Simulation summary

At the DFT (PBE) level, 4H-zinc monosulfide [P63mc] shows a volume of 20.3 Å³/atom. As measured, ZnS (P63mc) has a volume of 19.81 Å³/atom (4-layer polytype, diffraction).